Simulation summary

When NiAu2Zn (P4/mmm) is calculated with PBEsol, the density of states within about 0.2 eV of the Fermi level is 0.281 states/eV per atom, the mean Fermi velocity is 5.082 10⁵ m/s, the shear modulus (Hill average) is 52.69 GPa, the Young's modulus (Hill average) is 143.4 GPa, the elastic constant C11 is 232.4 GPa and the elastic constant C12 is 135.7 GPa.
When TlBr2I (C2/m) is calculated with rVV10, the bulk modulus is 15 GPa.
When tetragonal scheelite bismuth orthovanadate (I41/a) (ε_biax = -3% in the (110) plane) is calculated with PET-OMAD-S+D3(BJ) (machine-learned potential), the volume is 11.9 Å³ per atom. When unstrained BiVO4 (Pbcn) is measured, the volume is 13.51 Å³/atom (diffraction).
When NiAu2In (P4/mmm) is calculated with r²SCAN, the volume is 16.4 Å³ per atom.
When lanthanum silver oxysulfide (Cmme) is calculated with HSE06, the calculated band gap is 2.62 eV.
We ran mTASK on Sc2CF2 (R-3m) (+1.5% biaxial strain in the (0001) plane) and found that its calculated band gap is 2.02 eV.
We ran MACE-MPA-0 (machine-learned potential) on ZrTaMo2 (Fm-3m) and found that its bulk modulus is 214 GPa.
When Sc2In3AlN6 (Cmmm) is calculated with PBEsol, the hole mass (harmonic mean over directions) is 0.513 m_e, the shear modulus (Hill average) is 119.5 GPa, the Young's modulus (Hill average) is 297.6 GPa, the Poisson's ratio (Hill average) is 0.246 and the longitudinal speed of sound in a polycrystal is 7.342 km/s.
When BTaO4 (F-43m) is calculated with MACE-MPA-0 (machine-learned potential) (remark: without LO-TO splitting), the highest zone-center phonon frequency is 1023 cm⁻¹.
When VMoIr6 (Fm-3m) is calculated with PBEsol, the longitudinal speed of sound in a polycrystal is 5.941 km/s, the transverse speed of sound in a polycrystal is 3.510 km/s and the elastic Debye temperature is 480.6 K.
When WPd3 (I4/mmm) (cell parameters taken from NbPd3) is calculated with HSE06, the density of states within about 0.2 eV of the Fermi level is 0.522 states/eV per atom and the mean Fermi velocity is 5.085 10⁵ m/s.
When BaSb2Al2O7 (R32) (+2.4% axial strain in the [11-20] direction) is calculated with PBEsol, the energy relative to the unstrained cell is 2.568 meV/atom and the uniaxial stress, positive in tension is 2.087 GPa.